First-principles data

formula	space group	system	method	remark	result	measured
YTiNbIr2	#119	-	PET-OMat-S (machine-learned potential)	-	volume 20.1 Å³ per atom	-
WZ indium phosphide	-	+1.5% [11-20]/[0001] shear strain	HSE	-	calculated smallest direct gap 1.421 eV; energy relative to the unstrained cell 0.532 meV/atom; shear stress 0.442 GPa	InP (P63mc): band gap = 1.42 eV (nanostructure, 300 K, photoluminescence)
theta-manganese mononitride	-	+2.4% (001) biaxial strain	r²SCAN	-	net moment 0.00 μB per atom	-
GeSi6C	P-42m	-	r²SCAN	-	density of states within about 0.2 eV of the Fermi level 0.033 states/eV per atom	-
TaV2N	#12	-	r2SCAN+SOC	-	volume 12.3 Å³ per atom	-
Mg3HgTe4	#65	-	r²SCAN	-	energy of formation -0.70 eV per atom	-
Cs2SrCl4	#139	-	HSE	-	bulk modulus 16 GPa	-
MgGa2	#191	-	WC	-	density of states within about 0.2 eV of the Fermi level 0.307 states/eV per atom; mean Fermi velocity 12.94 10⁵ m/s	-
InPO4 (indium phosphate)	#65	-	SevenNet-l3i5 (machine-learned potential)	without LO-TO splitting	top optical phonon 797 cm⁻¹	-
1T-vanadium diselenide	-	+2% uniaxial deformation along [0001], cell otherwise fixed	AM05+SOC	-	net moment 0.21 μB per atom	-
WRuRhPt	#47	-	optB88-vdW	-	density of states within about 0.2 eV of the Fermi level 0.857 states/eV per atom; mean Fermi velocity 3.670 10⁵ m/s	-
MgInAlTe4	#82	-1% strain applied along the [100] axis	GGA-PBEsol	-	volume 32.8 Å³ per atom	-
LaMo2Si2N	#139	-	GGA-PBEsol	-	energy of formation -0.64 eV per atom	-
SrCa3Rh	#221	-	GGA-PBEsol	-	Drude plasma energy (mean over directions) 3.609 eV; resistivity times mean free path, ρλ (mean over directions) 18.70 10⁻¹⁶ Ω m²; Poisson's ratio (Hill average) 0.261; longitudinal speed of sound in a polycrystal 4.116 km/s; transverse speed of sound in a polycrystal 2.341 km/s; elastic Debye temperature 237.8 K	-
ZrCoNiSi2	#119	+1% strain applied along the [001] axis	HSE	-	lowest optical phonon at the zone centre (negative if imaginary) 166.9 cm⁻¹	-
MgCd4Te5	#119	-3% (001) biaxial strain	GGA-PBEsol	-	volume 33.3 Å³ per atom	-